First-principles data

formula	space group	theory	result	experiment
MgBe2P2	P-3m1	HSE06	calculated smallest direct gap 3.51 eV	-
rhombohedral barium cerate	-	HSE06	calculated smallest direct gap 4.13 eV	BaCeO3 (perovskite, Pnma): band gap = 3.2 eV
RbCd₂Zn₂Sb₃	#194	r2SCAN+rVV10	crystallographic density Dx 5.63 g/cm³; E_hull (compound itself excluded from the hull) 27 meV atom⁻¹; crystal binding energy relative to isolated atoms 2.12 eV/atom	-
CaSc₂ThO₆	#11	r²SCAN	formation energy from the elements -3.79 eV/atom	-
lead selenite	#62	GGA-PBE	crystallographic density Dx 6.62 g/cm³; E_hull (compound itself excluded from the hull) 13 meV atom⁻¹; crystal binding energy relative to isolated atoms 4.01 eV/atom	PbSeO3 (molybdomenite, P21/m): density = 7.12 g/cm³ (calculated from X-ray cell)
HAsOBr₂	#2	r2SCAN+D4	formation energy from the elements -0.76 eV/atom	-
YbNi₂Ge₂	#139	r²SCAN	crystallographic density Dx 9.09 g/cm³; E_hull (compound itself excluded from the hull) -54 meV atom⁻¹; crystal binding energy relative to isolated atoms 4.45 eV/atom; electronic DOS g(EF) 0.87 per eV per atom	-
Ba₃SrBi₂O₉	#164	r²SCAN	crystallographic density Dx 7.07 g/cm³; crystal binding energy relative to isolated atoms 4.71 eV/atom	-
Li₄AgI₅	#87	HSEsol	volume per atom 26.3 Å³/atom	-
LaAgPb	#186	r²SCAN	volume per atom 27.6 Å³/atom	-
Ni2Mo3O8	P63mc	r2SCAN+U	largest local moment 1.70 μB; magnetisation μ0M 0.00 T; lowest energy among non-FM spin configurations, referenced to FM -1 meV per magnetic atom	ordered moment = 1.1 μB (hexagonal, polar honeycomb M2Mo3O8 type, single crystal, for Ni, 2 K, single-crystal neutron diffraction)
BaSr(O₂)₂	#122	r²SCAN	volume per atom 16.6 Å³/atom	-
CsCuO	Cmcm	HSE06	calculated band-gap energy 2.38 eV	-
K₂NaAu₃Bi₂	#160	r2SCAN+rVV10	net magnetic moment μ 0.00 Bohr magnetons per atom	-
Ti₄Mn₆NiSi	#164	r²SCAN	largest local moment 3.04 μB; magnetisation μ0M 0.89 T; absolute value of the spin polarization at EF 4 %; lowest energy among non-FM spin configurations, referenced to FM -104 meV per magnetic atom	-
Cu2MgSnS4	I-42m	HSE06	calculated band-gap energy 1.48 eV	band gap = 1.6 eV
magnesium hydride	#62	r²SCAN	calculated band-gap energy 2.47 eV	-
Gd₂Pb	#194	r²SCAN	volume per atom 29.2 Å³/atom	-
(H₃O)₂Sr(SO₄)₂	#167	r2SCAN+rVV10	formation energy from the elements -1.59 eV/atom	-
Hf₂TeO₆	#15	DD-r2SCANH with spin-orbit coupling	DD-r²SCANH direct–fundamental gap difference Eg,dir − Eg 0.01 eV	-
silver tetrachlorogallate	#63	r²SCAN	volume per atom 26.3 Å³/atom	-
LuZr₂N₂	#164	r²SCAN	calculated band-gap energy 0.00 eV	-
Cs₅K₅Te₂Se₃	#160	GGA-PBE	net magnetic moment μ 0.00 Bohr magnetons per atom	-
Na3LaI3Br3	Cm	r2SCAN+rVV10	formation energy from the elements -1.74 eV/atom	-
TlAlSi₂O₆	#140	r2SCAN+rVV10	volume per atom 16.3 Å³/atom	-
HfMoTe2S2	P3m1	GGA-PBEsol	volume per atom 24.0 Å³/atom	-
chromia	#148	r2SCAN+U	calculated band-gap energy 1.88 eV	Cr2O3 (R-3c): band gap = 3.4 eV
chromium arsenate	#65	r2SCAN+U	magnetisation μ0M 0.00 T; lowest energy among non-FM spin configurations, referenced to FM -44.2 meV per magnetic atom	-
MnCrVSe₃	#9	r²SCAN	maximal altermagnetic spin-splitting energy 0.37 eV; mean altermagnetic spin-splitting energy ⟨ΔE⟩ 0.068 eV; energy of the lowest non-altermagnetic order relative to the lowest altermagnetic order 0.0 meV per magnetic atom	-
Ni₅In₃	#63	r²SCAN	volume per atom 14.3 Å³/atom	-
PtSi₂As₂	#4	r2SCAN+rVV10	volume per atom 18.3 Å³/atom	-
PbCr2O4	P2/c	r2SCAN+U	formation energy from the elements -2.02 eV/atom	-